Calculated properties

Compound & Symmetry & Case & Functional & Result & expt. \\
\hline
monoclinic Pt$_2$Ta$_2$HfS$_{10}$ & C2/m, #12 & -1.5% biaxial strain parallel to (100) & r²SCAN+D3(BJ) & a 13.31 Å; cell length b 3.427 Å; c-axis length 13.06 Å; ρ$_{calc}$ 6.992 g/cm3; average distance from each atom to its closest neighbor 2.406 Å; d$_{min}$(Pt–first shell) 2.364 Å & - \\
Sc3Al2AgSe8 & R3m & - & HSE & a 7.779 Å; c-axis length 19.15 Å; ρ$_{calc}$ 4.610 g/cm3; average distance from each atom to its closest neighbor 2.511 Å & - \\
tetragonal Cr$_3$Sr$_2$As$_2$O$_2$ & I-4m2, #119 & - & r²SCAN & a 4.052 Å; c-axis length 18.59 Å; ρ$_{calc}$ 5.580 g/cm3; average distance from each atom to its closest neighbor 2.383 Å; d$_{min}$(O–first shell) 2.026 Å; distance from O to its farthest first-shell neighbor 2.026 Å & - \\
SnGe5Se5Te & P3m1 & at 0.5 GPa & HSE & a 4.007 Å; c-axis length 21.01 Å; ρ$_{calc}$ 5.707 g/cm3; average distance from each atom to its closest neighbor 2.702 Å; d$_{min}$(Se–first shell) 2.655 Å; distance from Se to its farthest first-shell neighbor 3.088 Å & - \\
BeZn4Se2Te3 & Cm & - & r²SCAN & a 21.44 Å; cell length b 4.135 Å; c-axis length 5.836 Å; ρ$_{calc}$ 5.409 g/cm3; average distance from each atom to its closest neighbor 2.452 Å; conventional unit cell angle β 105.7 ° & - \\
moganite (SiO$_2$) & - & -1.5% biaxial strain parallel to (100) & r²SCAN & a 13.76 Å; cell length b 4.794 Å; c-axis length 8.583 Å; ρ$_{calc}$ 2.703 g/cm3; average distance from each atom to its closest neighbor 1.611 Å; d$_{min}$(O–first shell) 1.611 Å & unstrained SiO2 (hexagonal): density 2650 kg/m³ (298 K) \\
monoclinic GeSe$_2$O$_6$ & P2$_1$/c, #14 & +0.5% biaxial strain parallel to (100) & r²SCAN & a 5.066 Å; cell length b 6.913 Å; c-axis length 8.875 Å; ρ$_{calc}$ 4.221 g/cm3; average distance from each atom to its closest neighbor 1.735 Å; d$_{min}$(O–first shell) 1.710 Å & unstrained GeSe2O6 (α, monoclinic, P21/c): density 4.336 g/cm³ (single crystal, X-ray density from lattice parameters) \\
2H-SiC & P63mc & - & r²SCAN & a 3.074 Å; c-axis length 5.047 Å; ρ$_{calc}$ 3.223 g/cm3; average distance from each atom to its closest neighbor 1.882 Å; d$_{min}$(C–first shell) 1.882 Å; distance from C to its farthest first-shell neighbor 1.897 Å & a = 3.08 Å (2H, approximate value), density 3.2 g/cm³ (2H wurtzite, single crystal, X-ray density, X-ray diffraction) \\
trigonal AlSiCN & P3m1, #156 & +1.5% biaxial strain parallel to (11-20) & r²SCAN & a 3.120 Å; c-axis length 5.095 Å; ρ$_{calc}$ 3.168 g/cm3; average distance from each atom to its closest neighbor 1.859 Å; d$_{min}$(Si–first shell) 1.826 Å; distance from Si to its farthest first-shell neighbor 1.891 Å & - \\
tetragonal AlMn$_3$Cr$_2$ & P4/mmm, #123 & +1.5% biaxial strain parallel to (001) & r²SCAN & a 2.851 Å; c-axis length 8.451 Å; ρ$_{calc}$ 7.150 g/cm3; average distance from each atom to its closest neighbor 2.415 Å; d$_{min}$(Cr–first shell) 2.367 Å; distance from Cr to its farthest first-shell neighbor 2.472 Å & - \\
tetragonal PbF$_4$ & I4/mmm, #139 & - & rev-vdW-DF2 & a 4.334 Å; ρ$_{calc}$ 6.259 g/cm3; average distance from each atom to its closest neighbor 2.061 Å; d$_{min}$(Pb–first shell) 1.991 Å; distance from Pb to its farthest first-shell neighbor 2.167 Å & a = 4.254 Å (powder, Guinier-de Wolff X-ray diffraction), density 6.7 g/cm³ (tetragonal, 298 K) \\
tetragonal CuNa$_2$AsS$_4$ & I-42m, #121 & - & r²SCAN & a 5.319 Å; c-axis length 12.84 Å; ρ$_{calc}$ 2.858 g/cm3; average distance from each atom to its closest neighbor 2.344 Å & - \\
rhombohedral ordered Sn$_{0.4}$Si$_{0.2}$Ge$_{0.4}$ & R3m, #160 & under an applied pressure of 2 GPa & r²SCAN & a 4.184 Å; c-axis length 51.71 Å; ρ$_{calc}$ 5.219 g/cm3; average distance from each atom to its closest neighbor 2.516 Å; d$_{min}$(Sn–first shell) 2.558 Å; distance from Sn to its farthest first-shell neighbor 2.780 Å & - \\
Sn2PtS3Se3 & Cm & at 1 GPa & r²SCAN+rVV10 & a 19.07 Å; cell length b 3.694 Å; c-axis length 5.736 Å; ρ$_{calc}$ 6.292 g/cm3; average distance from each atom to its closest neighbor 2.514 Å; d$_{min}$(Pt–first shell) 2.407 Å & - \\
tetragonal GaCuSrN & P4/nmm, #129 & - & r²SCAN & a 3.785 Å; c-axis length 9.581 Å; ρ$_{calc}$ 5.684 g/cm3; average distance from each atom to its closest neighbor 2.185 Å & - \\
VPt3 & Pm-3m & - & r²SCAN & a 3.898 Å; ρ$_{calc}$ 17.84 g/cm3; average distance from each atom to its closest neighbor 2.756 Å; d$_{min}$(Pt–first shell) 2.756 Å; distance from Pt to its farthest first-shell neighbor 2.756 Å & a = 3.87 Å (diffraction) \\
trigonal ZnCd$_2$Se$_2$Te & P3m1, #156 & - & r²SCAN & a 4.334 Å; c-axis length 10.60 Å; ρ$_{calc}$ 5.544 g/cm3; average distance from each atom to its closest neighbor 2.587 Å & - \\
tetragonal NiRuMo$_2$ & I4/mmm, #139 & - & r²SCAN & a 3.802 Å; c-axis length 7.599 Å; ρ$_{calc}$ 10.63 g/cm3; average distance from each atom to its closest neighbor 2.688 Å & - \\
monoclinic Sn$_2$Si$_3$C$_3$ & Pm, #6 & - & r²SCAN & a 5.023 Å; cell length b 3.141 Å; c-axis length 7.678 Å; ρ$_{calc}$ 4.919 g/cm3; average distance from each atom to its closest neighbor 1.963 Å; conventional unit cell angle β 94.46 ° & - \\
tetragonal Al$_3$NiRh$_2$ & P4/mmm, #123 & - & r²SCAN & a 2.961 Å; c-axis length 8.728 Å; ρ$_{calc}$ 7.499 g/cm3; average distance from each atom to its closest neighbor 2.537 Å; average nearest-neighbor distance around Ni (CN = 8) 2.500 Å & - \\
tetragonal ordered Mg$_{0.25}$Zn$_{0.75}$ZrRh & I4mm, #107 & -0.8% axial strain in the [001] direction & r²SCAN & a 4.628 Å; c-axis length 18.64 Å; ρ$_{calc}$ 8.296 g/cm3; average distance from each atom to its closest neighbor 2.717 Å; d$_{min}$(Zr–first shell) 2.741 Å; distance from Zr to its farthest first-shell neighbor 3.582 Å & - \\
rhombohedral ZnSrO$_2$ & R-3m, #166 & - & HSE & a 3.828 Å; c-axis length 18.01 Å; ρ$_{calc}$ 4.032 g/cm3; average distance from each atom to its closest neighbor 1.950 Å; d$_{min}$(Zn–first shell) 1.753 Å; distance from Zn to its farthest first-shell neighbor 1.753 Å & - \\
orthorhombic AlGaNP & Pmc2$_1$, #26 & - & r²SCAN & a 3.515 Å; cell length b 6.047 Å; c-axis length 5.683 Å; ρ$_{calc}$ 3.896 g/cm3; average distance from each atom to its closest neighbor 2.042 Å & - \\
tetragonal ZnCu$_3$Ag$_2$ & P4/mmm, #123 & - & r²SCAN & a 2.788 Å; c-axis length 10.61 Å; ρ$_{calc}$ 9.494 g/cm3; average distance from each atom to its closest neighbor 2.617 Å & - \\